Simulation summary

Task: estimate the r²SCAN result for Ni3Pt6InSn2Sb6 (P-62m).
Answer: average volume per atom 19.4 Å³ per atom

Q: What does DFT-LDA give for YZr3N4 (Pm-3m)?
A: The average volume per atom is 12.1 Å³ per atom.

Task: estimate the r²SCAN result for Mn2Ni3Ga (I4/mmm).
Answer: average volume per atom 12.2 Å³ per atom

Q: What does r2SCAN+rVV10 give for Tl3AsS3 (R3m)?
A: The average volume per atom is 26.4 Å³ per atom.
In experiments on it, the volume is 26.41 Å³/atom (diffraction).

Q: What does r²SCAN give for Pd11Ag24Te (Cm)?
A: The average volume per atom is 16.7 Å³ per atom.

Q: What does r²SCAN give for CoNi2OsRh2Pt4 (P4mm)?
A: The average volume per atom is 13.6 Å³ per atom.

Q: What does r²SCAN give for YHf2Au7 (P4/nmm)?
A: The average volume per atom is 19.0 Å³ per atom.

Task: estimate the r²SCAN result for AgVMoO5(TeO3) (P-1).
Answer: average volume per atom 15.1 Å³ per atom

Q: What does r2SCAN+rVV10 give for La6GeTe7 (R3)?
A: The average volume per atom is 31.7 Å³ per atom.

Task: estimate the r2SCAN+rVV10 result for CdInBr3 (Pnma).
Answer: average volume per atom 29.4 Å³ per atom

Q: What does r²SCAN give for NiGeSi3B28As30 (Cm)?
A: The average volume per atom is 14.1 Å³ per atom.

Q: What does r2SCAN+rVV10 give for InAlN2 (P3m1)?
A: The average volume per atom is 12.8 Å³ per atom.

Q: What does r²SCAN give for Lu4AuTa11O36 (P-1)?
A: The average volume per atom is 12.1 Å³ per atom.

Task: estimate the r²SCAN result for Co2ZrIn (Fm-3m).
Answer: average volume per atom 15.6 Å³ per atom

Q: What does r²SCAN give for CaAcMgPI4 (P3m1)?
A: The average volume per atom is 37.8 Å³ per atom.

Task: estimate the r²SCAN result for TlTaO3 (R3m).
Answer: average volume per atom 13.4 Å³ per atom

Q: What does r²SCAN give for Eu4Hf13N21 (C2/m)?
A: The average volume per atom is 12.8 Å³ per atom.

Q: What does r²SCAN give for RhPt2Cu (R-3m)?
A: The average volume per atom is 14.1 Å³ per atom.

Task: estimate the r²SCAN result for Al2Se3 (P61).
Answer: average volume per atom 25.3 Å³ per atom
In the lab, Al2Se3 (Cc) shows a volume of 24.63 Å³/atom (diffraction).

Q: What does r2SCAN+rVV10 give for Tl3NdSe3 (P21/m)?
A: The average volume per atom is 33.0 Å³ per atom.

Task: estimate the r²SCAN result for LaRuAl (Pnma).
Answer: average volume per atom 20.6 Å³ per atom

Q: What does r²SCAN give for Re5Tc2CN2 (P-6m2)?
A: The average volume per atom is 11.7 Å³ per atom.

Q: What does r²SCAN give for W5Si3 (P4/nmm)?
A: The average volume per atom is 14.5 Å³ per atom.

Task: estimate the r²SCAN result for PdAl4F15 (P-1).
Answer: average volume per atom 11.0 Å³ per atom

Task: estimate the r²SCAN result for ZrNb2C3 (Immm).
Answer: average volume per atom 11.8 Å³ per atom

Task: estimate the r2SCAN+rVV10 result for Cs3Hf12N16 (P321).
Answer: average volume per atom 14.7 Å³ per atom

Task: estimate the r2SCAN+rVV10 result for CoSiTe (P21/c).
Answer: average volume per atom 16.9 Å³ per atom

Q: What does r²SCAN give for Zr4BC (Imma)?
A: The average volume per atom is 18.2 Å³ per atom.

Task: estimate the r²SCAN result for BiS3Cl3 (P-3).
Answer: average volume per atom 31.9 Å³ per atom

Q: What does r2SCAN+rVV10 give for LiInHfZrS6 (C2)?
A: The average volume per atom is 21.6 Å³ per atom.

Task: estimate the r²SCAN result for Zr3Si (P42/n).
Answer: average volume per atom 20.7 Å³ per atom

Task: estimate the r²SCAN result for SrCN2 (Pnnm).
Answer: average volume per atom 16.3 Å³ per atom
In the lab, SrCN2 (R-3m) shows a volume of 17.12 Å³/atom (293 K, diffraction).